| crystal | space group | case | theory | remark | calculated band gap [eV] | experiment |
|---|---|---|---|---|---|---|
| DyTaO4 | P2/c | -1% uniaxial strain along [010] | r2SCANh | not the ground state | 4.0 | - |
| ordered Ge₀.₃₇₅Si₀.₆₂₅ | No. 8 | - | GW (G0W0 from PBE) | - | 0.9 | - |
| LaNi2P2 | I4/mmm | -2% uniaxial strain along [110] | DFT-PBEsol | - | 0.0 | unstrained LaNi2P2 (I4/mmm): band gap = 0 eV (metallic, no gap) |
| WHfS₂Se₂ | No. 156 | - | SCAN | - | 0.0 | - |